Computed values

r²SCAN gives Mn5Fe4Ge2Se5 (space group I4/mmm) a V/N of 17.8 A^3/atom.
r²SCAN gives the (10-11) surface of hexagonal LuAP (space group P63/mmc) an E_surf of 1.36 J/m².
r²SCAN+rVV10 gives CuTa4Se8 (space group F-43m) a crystallographic density Dx of 8.56 g/cm3, an E_hull (compound itself excluded from the hull) of 49 meV per atom, a crystal binding energy relative to isolated atoms of 5.32 eV atom⁻¹ and a density of states at the Fermi level of 0.48 per eV per atom.
HSE06 gives γ-tellurium dioxide a calculated smallest valence-to-conduction band separation at the same k-point of 4.58 eV, a crystallographic density Dx of 5.37 g/cm3 and an E_hull (compound itself excluded from the hull) of 11 meV per atom. Experimentally, TeO2 (alpha-TeO2 (paratellurite), P41212) has a smallest direct gap of 3.79 eV (powder, diffuse reflectance spectroscopy). Experimentally, TeO2 (tetragonal, P41212) has a density of 5.99 g/cm³ (298 K, X-ray density).
PBEsol+DMFT at 600 K, paramagnetic, with an assumed rate for phonons predicts that rhombohedral Fe3O2(O2)3 (space group R-3m) has a DMFT-calculated specific electrical resistance at 600 K of 703 μΩ cm and a DMFT Seebeck coefficient at 600 K of 2 μV K⁻¹.
PBEsol gives Nb4CN3 (space group P3m1) a calculated VBM–CBM gap of 0.00 eV.
HSE06 predicts that tetragonal Y2Sn2O5S2 (space group I4/mmm) has a calculated smallest valence-to-conduction band separation at the same k-point of 1.99 eV.
r²SCAN gives orthorhombic Mn2FeB4 (space group Immm) a crystallographic density Dx of 6.06 g/cm3, an E_hull (compound itself excluded from the hull) of 89 meV per atom, a crystal binding energy relative to isolated atoms of 5.40 eV atom⁻¹ and a density of states at the Fermi level of 0.34 per eV per atom.
PBE0 predicts that triclinic Mg2Ti3O8 (space group P-1) has a V/N of 10.5 A^3/atom.
HSE06 gives orthorhombic RbPrZnS3 (space group Pnma) an ω_max(Γ) in HSE06 without LO-TO splitting of 322 cm⁻¹, a maximum IR mode intensity calculated with HSE06 of 403 km/mol per formula unit, a volume-normalized sum of all IR mode intensities calculated with HSE06 of 11.89 km/mol per Å³ and a HSE06 intensity of the strongest IR band as a share of the total IR intensity of 22 %.
r²SCAN gives rhombohedral NdScTe2 (space group R-3m) a principal plasma energy ratio ħω_p,mid/ħω_p,max of 0.97, an integrated solar absorptance A_sol of an optically flat surface of 48 %, a daylight transmittance at a film thickness of 10 nm of 78 %, a quasi-static Q_LSPR (−ε1/ε2) at 633 nm of 0.33, an optical reflectivity at a wavelength of 633 nm of 33 % and a ΔR between polarizations at 633 nm of 5 points.
r²SCAN gives wurtzite beryllia (space group P63mc) an enthalpy of formation of -2.98 eV atom⁻¹. Measurements on it find a formation enthalpy of -599.13 kJ/mol (hexagonal, 298 K).
r²SCAN predicts that rhombohedral Cs2Rb6AuIn11 (space group R-3c) has a calculated VBM–CBM gap of 0.76 eV.
r²SCAN+rVV10 gives the (100) surface of orthorhombic Bi14O14(TeO3)4TeSe2 (space group Fmm2) an ionization energy of 4.18 eV.
r²SCAN gives RuP4 (space group P21/c) an incompressibility of 156 GPa.
r²SCAN gives GaAl(BO3)2 (space group R-3) (temperature: 300, grain: 20) a phonon thermal conductivity κph in the direction where it is highest, from the Boltzmann equation with r2SCAN at 300 K of 21.38 W/(m·K), an isotopically pure average lattice thermal conductivity at 300 K (r2SCAN, BTE) of 21.18 W/(m·K), a four-phonon contribution to the total scattering rate of heat-carrying phonons at 300 K (BTE, r2SCAN) of 2.8 %, a κ-weighted median phonon MFP (r2SCAN, BTE, 300 K) of 53.8 nm, a lattice contribution to the thermal conductivity along a at 300 K (Boltzmann transport, r2SCAN functional) of 21.38 W/(m·K) and a lattice thermal conductivity along the b axis at 300 K (BTE, r2SCAN) of 21.38 W/(m·K).
r²SCAN gives tetragonal CoNi4Zn2Si8 (space group I4/m) a net magnetization of 0.00 μB per atom.
Boltzmann equation in PET-MAD, on a structure that the potential relaxed and DFT didn't predicts that tetragonal Mg2TeSe (space group P-4m2) (temperature: 300) has a mean LTC at 300 K (phonon Boltzmann equation, machine-learned force field) of 14.50 W/(m·K), a lattice contribution to the thermal conductivity at 300 K, maximum over all directions (Boltzmann transport, machine-learnt potential) of 15.07 W/(m·K), a phonon thermal conductivity κph in the direction where it is lowest, from the Boltzmann equation with an ML potential at 300 K of 13.37 W/(m·K), a lattice thermal conductivity anisotropy ratio κ_max/κ_min at 300 K (BTE, machine-learned potential) of 1.13, an average isotopically pure lattice thermal conductivity at 300 K (BTE, machine-learning potential) of 15.50 W/(m·K) and an average phonon linewidth-to-frequency ratio at 300 K from the Boltzmann transport equation with a machine-learned interatomic potential of 0.61 %.
linear response in PBEsol gives hexagonal SrCa3Al4Si4 (space group P-6m2) a λ of 1.40.
G0W0 with spin-orbit coupling gives monoclinic Cs2Bi2V2WO12 (space group C2/c) a calculated VBM–CBM gap of 4.79 eV.
r²SCAN+rVV10 predicts that cubic arsenic selenide (space group Ia-3) has a net magnetization of 0.00 μB per atom.
isotropic Eliashberg theory in r²SCAN gives alpha-zirconium (space group P63/mmc) a superconducting critical temperature Tc (isotropic Migdal–Eliashberg, r2SCAN, with any spin–orbit coupling correction) of 1.4 K.
r²SCAN with the gap of G₀W₀@r²SCAN, with independent particles gives cooperite (platinum monosulfide) (gap: G0W0, wavelength: 193, period: 100, width: 30, height: 150) an optical constant n of the film at a wavelength of 193 nm of 2.29 and an imaginary part of the film's refractive index at 193 nm of 1.29.
PBEsol gives TlS (space group Fm-3m) an enthalpy of formation of -0.22 eV atom⁻¹. When TlS (I4/mcm) is measured, the formation enthalpy is -52.72 kJ/mol (298 K).
r²SCAN predicts that rhombohedral K2Na2Ta3WO12 (space group R3m) has a bulk resistivity at room temperature of 39.0 μΩ cm.
HSE06 predicts that tetragonal TlSn2Br5 (space group I4/mcm) (carriers: holes) has a smallest principal hole effective mass (HSE06) of 1.44 m₀, a HSE06 hole effective mass along the heaviest direction of 1.57 m₀, a valence-band DOS effective mass md* from HSE06 of 5.42 m₀, an assured valence-band density of states effective mass at the HSE06 level of 5.42 m₀, a p-type Fermi surface complexity factor calculated with the HSE06 hybrid functional of 6.7 and an assured p-type complexity factor at the HSE06 level of 6.7.
r²SCAN gives orthorhombic YScGaSbO7 (space group Imma) an enthalpy of formation of -2.75 eV atom⁻¹.
r²SCAN gives Zn5CrSn5N12 (space group Pc) an enthalpy of formation of -0.04 eV atom⁻¹.
r²SCAN gives AgHg3Ti3NbO12 (space group R-3) an enthalpy of formation of -2.08 eV atom⁻¹.
HSE06 gives monoclinic HfTeO5 (space group C2/c) a calculated VBM–CBM gap of 3.90 eV.
rev-vdW-DF2 predicts that SrZnOSe (space group P63mc) has a crystallographic density Dx of 4.97 g/cm3 and an E_hull (compound itself excluded from the hull) of -38 meV per atom.
r²SCAN's bands fitted to HSE06's (with spin-orbit coupling) predicts that monoclinic digallium triselenide has a band gap used in the calculation (HSE06 with spin-orbit coupling) of 2.04 eV.